| Formula | Symmetry | Method | Remark | Cell volume per atom [Å^3/atom] | observed |
|---|---|---|---|---|---|
| η-Mn3N2 | - | r2SCAN meta-GGA | not the ground state | 10.4 | - |
| MnO | #189 | SOGGA11 | - | 12.0 | MnO (Fm-3m): volume 10.98 Å³/atom (diffraction) |
| Rb2NaCuF6 | Fm-3m | DFT (PBEsol) | - | 14.8 | - |
| Ag3ZrSe4 | #42 | PET-OMat-S (machine-learned potential) | - | 27.9 | - |
| Ba8LaYO10 | #75 | r2SCAN meta-GGA | - | 19.9 | - |
| ScPd4Ga2Al | R-3m | PET-OMat-S (machine-learned potential) | - | 15.6 | - |
| Sr2MgCd3Sb2Bi2 | Cm | r2SCAN meta-GGA | - | 31.5 | - |
| Ag5Sn | #12 | DFT (PBEsol) | - | 17.6 | - |
| Zn3Ga5 | R-3m | MACE-MPA-0 (machine-learned potential) | - | 17.7 | - |
| Li2Ga2Se3S | #5 | PET-MAD-S 1.6+D3(BJ) (machine-learned potential) | - | 22.0 | - |
| ilmenite NiTiO3 | - | HSE06 hybrid DFT | not the ground state | 10.0 | volume 10.08 Å³/atom (diffraction) |
| ordered Mg0.5Zn0.5Ag | #225 | MACE-MPA-0 (machine-learned potential) | - | 17.1 | volume 16.78 Å³/atom (diffraction) |
| Tl2TiO3 | Pnma | r2SCAN meta-GGA | - | 20.1 | - |
| BaSrAl2Nb2O10 | C2 | SevenNet-0 (machine-learned potential) | - | 14.2 | - |
| NaLiReI6 | P312 | r2SCAN+rVV10 | not the ground state | 35.0 | - |
| LaCoZn | #189 | r2SCAN+rVV10 | - | 18.7 | - |